Simulation summary

Compound; Space group; Case; Theory; Average volume per atom [Å3/atom]; experiment
magnesium zinc oxide (MgZn2O3); I-4m2; [001] axis strained uniaxially by +3%; PET-MAD-S 1.6 (machine-learned potential); 11.9; -
Li2AuSn; F-43m; at 4 GPa; PET-OMAD-S (machine-learned potential); 15.7; Li2AuSn (F-43m) at ambient pressure: volume = 16.68 Å³/atom (diffraction)
AlB2-type YB2; -; -; r2SCAN meta-GGA; 12.1; volume = 11.98 Å³/atom (diffraction)
B2AsSb; P-4m2; biaxial ε_∥ = +3.6%, (001) plane; PBE+D4; 16.4; -
Heusler SnNi2Lu; Fm-3m; -; DFT-LDA; 15.1; volume = 15.97 Å³/atom (diffraction)
LaPb3 intermetallic; Pm-3m; under an applied pressure of 4 GPa; r²SCAN+D3(BJ); 27.8; LaPb3 (Pm-3m) at ambient pressure: volume = 30.16 Å³/atom (diffraction)
hcp Na; -; -; PET-OMAD-S (machine-learned potential); 36.4; volume = 37.81 Å³/atom (5 K, diffraction)
cubic SnMg2; -; -; GGA-PBEsol; 25.6; volume = 25.80 Å³/atom (diffraction)
Ti2AlC MAX phase; P63/mmc; +1.5% biaxial strain in the (0001) plane; SevenNet-l3i5 (machine-learned potential); 14.3; -
rock salt CaSe; -; biaxial ε_∥ = -1%, (001) plane; PET-OMat-S (machine-learned potential); 26.1; -
ordered In0.5Al0.5N; R3m; biaxial ε_∥ = +3%, (0001) plane; PET-OMAD-S+D3(BJ) (machine-learned potential); 13.2; -
TaRhCoAl; P4mm; -; r2SCAN meta-GGA; 13.5; -